Q: What does r2SCAN meta-GGA give for Ta4NbCr3C4 (space group Pm, monoclinic)?
A: The cell volume per atom is 12.4 A^3/atom.

Task: estimate the r2SCAN meta-GGA result for NiAg2Al5 (space group Pmm2) (+2.4% biaxial strain in the (001) plane, other dimensions held).
Answer: electronic DOS in a window of about ±0.2 eV centered on the Fermi energy 0.318 states/eV per atom

Q: What does DFT (PBE) give for Zr3Ge3N8 (space group Imm2) (+1% uniaxial strain along [001]) (remark: doubtful)?
A: The harmonic average of the effective mass of holes over crystal directions is 2.471 m0.

Task: estimate the DFT (PBEsol) result for LaRu2Cd2B (space group P4/mmm, tetragonal) ((001) biaxial strain, ε = +4.5%).
Answer: cell volume per atom 18.8 A^3/atom

Task: estimate the GFN1-xTB (tight binding) result for AlB7N8 (space group Cmm2, orthorhombic).
Answer: cell volume per atom 10.2 A^3/atom

Task: estimate the DFT (PBE) result for ScCrB2 (space group P63/mmc, hexagonal).
Answer: max. atomic spin moment m_s 0.000 μ_B

Q: What does DFT-LDA give for orthorhombic bismuth nickelate ((001) biaxial strain, ε = +3%)?
A: The distance from Bi to its farthest first-shell neighbor is 2.572 Å and the lattice strain Δd/d_0 of the (001) planes is -3.541 %.

Q: What does DFT (PBE) give for ZrMoN2 (space group R-3m) (+4.5% shear strain between [0001] and [11-20])?
A: The electronic DOS in a window of about ±0.2 eV centered on the Fermi energy is 0.553 states/eV per atom, the strain energy is 13.37 meV atom⁻¹ and the stress in shear is 8.496 GPa.

Q: What does SevenNet-l3i5+D3(BJ) (machine-learned potential) give for PbZrBr6 (space group P312, trigonal) (remark: without LO-TO splitting)?
A: The ω_max(Γ) is 213 cm-1.

Q: What does DFT (PBE) give for zirconium germanate (space group Pmn21, orthorhombic) ((100) biaxial strain, ε = -1.5%)?
A: The cell volume per atom is 11.2 A^3/atom.
Experiment gives unstrained ZrGeO4 (I41/a) a volume of 10.41 Å³/atom (diffraction).

Task: estimate the PET-MAD-S 1.6 (machine-learned potential) result for In4GaBi5 (space group R3m, rhombohedral) (remark: without LO-TO splitting).
Answer: ω_max(Γ) 172 cm-1

Task: estimate the DFT (PBEsol) result for LiPd (space group P-6m2) (+3% biaxial strain in the (10-10) plane).
Answer: electronic DOS in a window of about ±0.2 eV centered on the Fermi energy 0.345 states/eV per atom, average v_F 7.297 10⁵ m/s, strain energy 10.61 meV atom⁻¹ and mean in-plane stress σ_∥ (positive = tensile) 4.151 GPa

Q: What does DFT (PBE) give for CuGaF4 (space group Cmmm, orthorhombic) (remark: doubtful)?
A: The electronic DOS in a window of about ±0.2 eV centered on the Fermi energy is 0.224 states/eV per atom.

Q: What does r2SCAN meta-GGA give for SnSi4Ge5 (space group I-4, tetragonal) (uniaxial strain ∥ [001]: -0.5%)?
A: The mean transverse strain ε_trans is 0.135 %.

Task: estimate the DFT (PBE) result for ZnSnCTe (space group I212121) (-1% biaxial strain in the (001) plane).
Answer: distance from Sn to its farthest first-shell neighbor 2.216 Å and lattice strain Δd/d_0 of the (001) planes 0.878 %

Task: estimate the DFT (PBEsol) result for PZT 50/50 (space group P4/mmm, tetragonal).
Answer: calculated smallest valence-to-conduction band gap at the same k-point 1.585 eV

Task: estimate the DFT (PBEsol) result for delta′-dititanium nitride (space group I41/amd, tetragonal) ((001) biaxial strain, ε = +1%).
Answer: cell parameter a 4.149 Å, lattice parameter c 8.724 Å, mass per unit volume 4.854 g/cm3, average nearest-neighbor distance ⟨d_NN⟩ 2.024 Å, shortest center-to-vertex distance in the Ti coordination polyhedron 2.024 Å and distance from Ti to its farthest first-shell neighbor 2.080 Å
Experiment gives unstrained Ti2N (I41/amd) a = 4.14, c = 8.805 Å (diffraction). Experiment gives unstrained Ti2N (P42/mnm) a density of 4.913 g/cm³ (X-ray density).

Q: What does DFT (PBE) give for delta-hafnium nitride (under 10 GPa)?
A: The cell parameter a is 4.483 Å, the mass per unit volume is 14.19 g/cm3 and the average nearest-neighbor distance ⟨d_NN⟩ is 2.241 Å.
Experiment gives HfN (Fm-3m) at ambient pressure a = 4.527 Å (powder X-ray diffraction). Experiment gives HfN (cubic, Fm-3m) at ambient pressure a density of 13.9 g/cm³.

Task: estimate the HSE06 hybrid DFT result for CuBS2 (space group I-42d) (+2.4% biaxial strain in the (001) plane).
Answer: calculated smallest valence-to-conduction band gap at the same k-point 2.567 eV
When CuBS2 (I-42d) is measured, the optical gap is 3.61 eV (at an unstated temperature, by diffuse reflectance, on a powder).

Task: estimate the DFT (PBEsol) result for In2AlGaO6 (space group R3).
Answer: harmonic average of the effective mass of holes over crystal directions 1.649 m0

Task: estimate the DFT-LDA result for MgPtAs2 (space group R3m, rhombohedral).
Answer: cell volume per atom 23.2 A^3/atom

Task: estimate the GW (G₀W₀@PBEsol) result for thallium bismuth sulfide (space group R-3m, rhombohedral) ((0001) biaxial strain, ε = +1.5%).
Answer: calculated smallest valence-to-conduction band gap at the same k-point 0.782 eV
Experiment gives unstrained TlBiS2 (R-3m) a band gap of 0.4 eV.

Q: What does TPSS give for Zn2SSe (space group R3m, rhombohedral) (remark: doubtful: it includes the strain energy of another functional's geometry)?
A: The energy relative to the Cm phase is 4.80 meV atom⁻¹.

Task: estimate the MACE-MPA-0 (machine-learned potential) result for IrPdNi6Si8 (space group Pm).
Answer: cell volume per atom 12.8 A^3/atom

Q: What does PBE+D3(BJ) give for Nb2S3Se (space group P-3m1, trigonal) (ordering with P-3m1 symmetry, 20% of pairs unlike)?
A: The mass per unit volume is 5.168 g/cm3, the average nearest-neighbor distance ⟨d_NN⟩ is 2.486 Å, the cell parameter a is 3.333 Å and the lattice parameter c is 24.11 Å.

Task: estimate the DFT (PBE) result for FePdB (space group Cm, monoclinic).
Answer: calculated band gap 0.00 eV

Task: estimate the DFT (PBEsol) result for HfGeO4 (space group Pmn21).
Answer: calculated smallest valence-to-conduction band gap at the same k-point 4.013 eV

Q: What does DFT (PBEsol) give for klockmannite copper(II) selenide (uniaxial strain ∥ [0001]: +1.6%)?
A: The calculated band gap is 0.00 eV.

Q: What does r2SCAN meta-GGA give for Na2Re2AsP (space group P4mm, tetragonal) ((001) biaxial strain, ε = -1.5%)?
A: The electronic DOS in a window of about ±0.2 eV centered on the Fermi energy is 0.443 states/eV per atom.

Q: What does MACE-MPA-0 (machine-learned potential) give for BaSrNb2O6 (space group Fm-3m, cubic)?
A: The bulk elastic modulus is 163 GPa.

Task: estimate the TPSS result for beta-MgPd3.
Answer: electronic DOS in a window of about ±0.2 eV centered on the Fermi energy 0.978 states/eV per atom and average v_F 3.607 10⁵ m/s

Q: What does DFT (PBEsol) give for HfTi3Si4 (space group Pmm2, orthorhombic)?
A: The electronic DOS in a window of about ±0.2 eV centered on the Fermi energy is 0.536 states/eV per atom.